Computed values

| crystal | symmetry | case | theory | remark | volume [Å³/atom] | observed |
|---|---|---|---|---|---|---|
| CsInI3 | R-3 | - | CHGNet 0.3.0 (machine-learned potential) | - | 51.5 | - |
| tetragonal MoWLu$_2$ | P4mm, No. 99 | ε$_{biax}$ = -3% in the (100) plane | PET-MAD-S 1.6 (machine-learned potential) | - | 20.4 | - |
| monoclinic C$_{12}$H$_6$N$_2$O$_2$S$_2$ | P2$_1$/c, No. 14 | at a pressure of 2 GPa | r2SCAN+D3(BJ) | - | 10.2 | C12H6N2O2S2 (P21/c) at ambient pressure: volume 11.47 Å³/atom (171 K, diffraction) |
| trigonal CS$_2$ | P$\bar{3}$m1, No. 164 | - | DFT (LDA) | - | 13.5 | - |
| tetragonal Ni$_4$Sr$_2$Si$_3$ | I$\bar{4}$m2, No. 119 | - | PET-OMat-S (machine-learned potential) | - | 17.7 | - |
| tetragonal Al$_2$Ni$_5$Co | I4/mmm, No. 139 | - | DFT-PBEsol | - | 10.9 | - |
| orthorhombic IrGd$_5$LaSe$_2$ | Amm2, No. 38 | - | DFT-r2SCAN | - | 26.2 | - |
| orthorhombic Ba$_4$SSe$_3$ | Cmmm, No. 65 | - | M06-SX | - | 36.3 | - |
| trigonal NiCo$_2$Nb$_3$Si$_3$ | P3m1, No. 156 | uniaxial strain ∥ [0001]: +2% | TM | - | 15.0 | - |
| monoclinic Ti$_2$WCr$_3$C$_6$ | C2/m, No. 12 | - | BEEF-vdW | - | 9.5 | - |
| tetragonal Al$_5$CuRu$_4$ | P4/mmm, No. 123 | uniaxial strain ∥ [100]: +1.5% | PET-OMAD-S (machine-learned potential) | - | 13.2 | - |
| NiAg5 | Cmmm | - | DFT-r2SCAN | - | 16.1 | - |
| monoclinic CrCuTe$_2$ | Cm, No. 8 | - | MACE-MPA-0 (machine-learned potential) | not the ground state | 24.3 | - |
| triclinic C$_{10}$H$_{10}$Cl$_2$HgN$_6$O$_2$ | P$\bar{1}$, No. 2 | at a pressure of 0.5 GPa | r2SCAN+D3(BJ) | - | 10.5 | C10H10Cl2HgN6O2 (P-1) at ambient pressure: volume 11.54 Å³/atom (298 K, diffraction) |
| cubic CdSn$_3$S$_4$ | Pm$\bar{3}$m, No. 221 | - | PET-OMat-S (machine-learned potential) | - | 24.0 | - |
| monoclinic Y$_3$MgLi$_2$S$_6$ | C2/m, No. 12 | - | DFT-HSE06 | - | 19.7 | - |
| trigonal Mo$_3$W$_2$Ta$_4$ | P$\bar{3}$m1, No. 164 | - | SOGGA | - | 16.2 | - |
| orthorhombic Pd$_5$Ni$_5$Nb$_2$ | Pmmm, No. 47 | - | PET-OMat-S (machine-learned potential) | - | 13.8 | - |
| rhombohedral Mo$_2$O$_3$ | R$\bar{3}$c, No. 167 | uniaxial strain ∥ [11$\bar{2}$0]: +1% | PET-MAD-S 1.6 (machine-learned potential) | - | 10.5 | - |
| orthorhombic Pb$_3$Sn$_5$Si$_2$ | Imm2, No. 44 | - | DFT-r2SCAN | - | 33.7 | - |
| monoclinic TaCu$_2$LiSeS$_3$ | C2, No. 5 | - | DFT-PBEsol | - | 22.7 | - |
| Ta5W3 | Im-3m | - | EAM (force field) | - | 17.0 | - |
| tetragonal Pt4ScEu3 | P4/mmm, No. 123 | - | DFT-PBEsol | - | 20.6 | - |
| monoclinic NbAs$_2$ | C2/m, No. 12 | ε$_{biax}$ = -3% in the (100) plane | DFT-PBEsol | - | 17.0 | unstrained NbAs2 (C2/m): volume 18.01 Å³/atom (295 K, diffraction) |
| trigonal AcLi$_2$NaP$_2$ | P$\bar{3}$m1, No. 164 | uniaxial strain ∥ [0001]: +0.8% | DFT-r2SCAN | - | 20.3 | - |
| trigonal Hf$_2$KCl$_6$ | P$\bar{3}$1m, No. 162 | - | DFT-HSE06 | - | 27.9 | - |
| hexagonal GeSe | P6$_3$/mmc, No. 194 | - | vdW-DF-cx | - | 23.4 | GeSe (Pnma): volume 22.91 Å³/atom (diffraction) |
| trigonal Ce$_2$S$_2$Te | P$\bar{3}$m1, No. 164 | - | DFT-r2SCAN | - | 29.3 | - |
| tetragonal CuPd$_3$Pt$_2$ | P4/mmm, No. 123 | uniaxial strain ∥ [100]: +0.8% | DFT-PBEsol | - | 14.2 | - |
| Ca2Rh3Pt | R-3m | at 5 GPa | r2SCAN-L | - | 17.5 | - |
| cubic CuPt$_7$ | Fm$\bar{3}$m, No. 225 | uniaxial strain ∥ [111]: +1% | DFT-r2SCAN | - | 15.0 | unstrained CuPt7 (Fm-3m): volume 14.77 Å³/atom (diffraction) |
| monoclinic Ta$_2$Se$_3$ | P2$_1$/m, No. 11 | ε$_{biax}$ = +1.5% in the (001) plane | DFT-r2SCAN | - | 20.8 | - |